Calculated properties

* CoPdNi2 [C2/m], -1% uniaxial strain along [100]: DFT-PBEsol volume per atom 12 Å3/atom
* HfSiC<sub>2</sub> [P6<sub>3</sub>mc]: DFT-PBE volume per atom 13 Å3/atom
* MnFeSb [P-62m]: DFT (LDA) volume per atom 15 Å3/atom
* tetragonal Pb<sub>3</sub>O<sub>4</sub>, -1% uniaxial strain along [100]: PET-OMAD-S (machine-learned potential) volume per atom 19 Å3/atom; vs experiment: unstrained Pb3O4 (P42/mbc): volume 18.20 Å³/atom (293 K, diffraction)
* NbP (niobium phosphide) [Fm-3m]: PET-MAD-S 1.6 (machine-learned potential) volume per atom 16 Å3/atom
* ordered In<sub>0.8</sub>Ga<sub>0.2</sub>P<sub>0.6</sub>As<sub>0.4</sub> [R3m], -2.4% biaxial strain in the (0001) plane: PBE+D3 volume per atom 26 Å3/atom
* Hf6CoNi3Si6 [Cm], +0.75% biaxial strain in the (001) plane: DFT-PBEsol volume per atom 15 Å3/atom
* Ru-Al compound RuAl<sub>2</sub> [I4/mmm]: DFT-PBE volume per atom 14 Å3/atom
* GeBi<sub>2</sub>S<sub>2</sub>Te<sub>2</sub> [Imm2]: MACE-MPA-0 (machine-learned potential) volume per atom 31 Å3/atom
* ordered Sn<sub>0.5</sub>Ge<sub>0.5</sub> [P6<sub>3</sub>mc], +1.6% uniaxial strain along [11-20]: DFT-PBE volume per atom 30 Å3/atom
* BiSbSeTe<sub>2</sub> [Imm2], +1.5% uniaxial strain along [100]: PET-OMAD-S (machine-learned potential) volume per atom 30 Å3/atom
* Sc<sub>2</sub>Ge<sub>2</sub>Te<sub>5</sub> [P-3m1], +2.4% biaxial strain in the (0001) plane: DFT (LDA) volume per atom 28 Å3/atom